Simulation summary

B3LYP run on GeIn2Li2Se6 [Cc] finished: calculated bandgap energy = 2.49 eV; vs expt.: band gap = 2.3 eV (powder)
r²SCAN0 run on Eu3In2P4 [Pnnm] finished: calculated bandgap energy = 1.33 eV; vs expt.: band gap = 0.5 eV (approximate, from Eg/2kT fit over 130-300 K, resistivity vs temperature)
PBE0 run on AlI3 [P21/c] finished: calculated bandgap energy = 5.13 eV
r²SCANh run on P2S6Sn2 [Pc] finished: calculated bandgap energy = 2.93 eV